compound	symmetry	case	experiment	theory	remark	result
SrNiF₄	Cmcm, orthorhombic	-	-	SOGGA	doubtful	hole mass (harmonic mean over directions) 2.773 m_e
CrNiF₆	R-3, rhombohedral	(0001) in-plane biaxial strain of -1%	-	DFT (PBEsol)	-	net magnetic moment 0.00 μB/atom
CrCo₄Ga₃	P4/mmm, tetragonal	under 16 GPa	CoCr0.25Ga0.75 (alloy) at ambient pressure: saturation moment per atom 0.35 μB (0 K, quenched, bulk magnetic measurements)	TASK	-	net magnetic moment 0.51 μB/atom
Ag₂CuIn₄	C2/m, monoclinic	-	-	PET-OMat-S (machine-learned potential)	-	shear modulus (Hill average) 11.94 GPa; Young's modulus (Hill average) 33.33 GPa; Poisson's ratio (Hill average) 0.395; longitudinal speed of sound in a polycrystal 2.952 km/s; transverse speed of sound in a polycrystal 1.228 km/s; elastic Debye temperature 147.3 K
Sb₄Ta₂O₁₁	P-1, triclinic	(001) in-plane biaxial strain of +3%	-	MACE-MPA-0+D3(BJ) (machine-learned potential)	-	volume 15.3 Å³/atom
Pt₂AgCu₄	R3m, rhombohedral	-	-	SevenNet-0 (machine-learned potential)	-	volume 14.1 Å³/atom
RbAlS₂	C2/c, monoclinic	-	-	DFT-LDA	-	formation energy -1.40 eV/atom
Cr₂Ru₃Rh₃Zn₄	Pmmm, orthorhombic	-	-	DFT (r2SCAN)	doubtful: it includes the strain energy of another functional's geometry	formation energy -0.12 eV/atom
YSb	Pm-3m, cubic	keeping the LaSb lattice	-	DFT (PBEsol)	-	density of states within about 0.2 eV of the Fermi level 0.935 states/eV per atom
ordered Hf₀.₅Ti₀.₅TaSeTe₃	P1, triclinic	-	-	r2SCAN+D3(BJ)-ATM	doubtful: it includes the strain energy of another functional's geometry	formation energy -0.75 eV/atom
TiPt	R-3m	-	-	DFT-LDA	-	formation energy -0.61 eV/atom
CuCo₂CrO₄	C2/m, monoclinic	(001) in-plane biaxial strain of +0.8%	-	PET-OMat-S (machine-learned potential)	-	volume 10.6 Å³/atom
Cu₂TiSeTe₂	Cmc2₁, orthorhombic	-	-	DFT (PBEsol)	-	formation energy -0.33 eV/atom
Ta₂NiAs	P2₁/m, monoclinic	-	-	MACE-MPA-0 (machine-learned potential)	-	volume 15.2 Å³/atom
BaCa₂Sn	Cmcm, orthorhombic	(001) in-plane biaxial strain of +0.8%	-	DFT (r2SCAN)	-	density of states within about 0.2 eV of the Fermi level 0.335 states/eV per atom; energy relative to the unstrained cell 0.525 meV/atom; mean in-plane stress, positive in tension 0.271 GPa
PtTa₂Te₆	P-1, triclinic	-	-	rMS-RPBEl	-	density of states within about 0.2 eV of the Fermi level 0.445 states/eV per atom
MgCdZn₄O₆	P3m1, trigonal	-	-	SevenNet-l3i5 (machine-learned potential)	-	volume 13.1 Å³/atom
CdGeO₃	R-3c, rhombohedral	-	CdGeO3 (C2/c): volume 12.98 Å³/atom (diffraction)	SevenNet-l3i5 (machine-learned potential)	-	volume 10.8 Å³/atom
LaAsO₃	R3m, rhombohedral	keeping the LuAsO₃ lattice	-	hybrid DFT (HSE06)	-	mean distance to the nearest neighbour 1.830 Å; mean distance from the La site to its 6 nearest neighbours 2.296 Å
Ta₁₂Os₃Ir	I4/mmm, tetragonal	-	-	MACE-MPA-0 (machine-learned potential)	-	volume 17.2 Å³/atom
Ti₈Sn	I4/mmm, tetragonal	-	-	SOGGA	-	density of states within about 0.2 eV of the Fermi level 1.277 states/eV per atom
Fe₃N₂	I4/mmm, tetragonal	ferromagnetic (100) sheets with alternating magnetization	-	hybrid DFT (HSE06)	-	calculated band gap 0.00 eV
Mn4Ru2Pd2CoNi3	I4mm	-	-	DFT (PBEsol)	-	density 9.702 g/cm³; mean distance to the nearest neighbour 2.524 Å; lattice constant a 3.780 Å; lattice constant c 20.84 Å; mean distance from the Ru site to its 13 nearest neighbours 2.692 Å
ordered InP₀.₅Sb₀.₅	P3m1, trigonal	-	-	PET-MAD-S 1.6 (machine-learned potential)	-	lowest optical phonon at the zone centre (negative if imaginary) 20.12 cm⁻¹
Pd5ZnBi	P4/mmm	-	-	AM05	-	calculated band gap 0.00 eV
Mg₂GeO₄	C2/m, monoclinic	-	-	DFT (PBEsol)	-	static dielectric constant 20.4
ordered TiSe₁.₅Te₀.₅	P-6m2, hexagonal	uniaxially strained by -2.4% along [0001]	-	HSE06+D3(BJ)	-	calculated band gap 0.00 eV
LiAs₃O₈	C2/m, monoclinic	+3% equibiaxial strain in (001), other strain components zero	-	evGW@r2SCAN	-	calculated smallest direct gap 4.415 eV
U₂Cu₂In	P4/mbm, tetragonal	-	-	DFT-LDA	not the ground state	formation energy 0.40 eV/atom
CaTiH₅	Imma, orthorhombic	-	-	DFT (r2SCAN)	-	density 1.962 g/cm³; mean distance to the nearest neighbour 1.893 Å; lattice constant a 6.576 Å; lattice constant b 7.022 Å; lattice constant c 6.817 Å; mean distance from the H site to its first shell of neighbours 1.832 Å
CsVN₂	Fd-3m, cubic	-	-	hybrid DFT (HSE06)	-	calculated band gap 1.26 eV
FeB₂	Pmmn, orthorhombic	-	FeB2 (P6/mmm): volume 8.12 Å³/atom (diffraction)	DFT (PBEsol)	-	volume 7.5 Å³/atom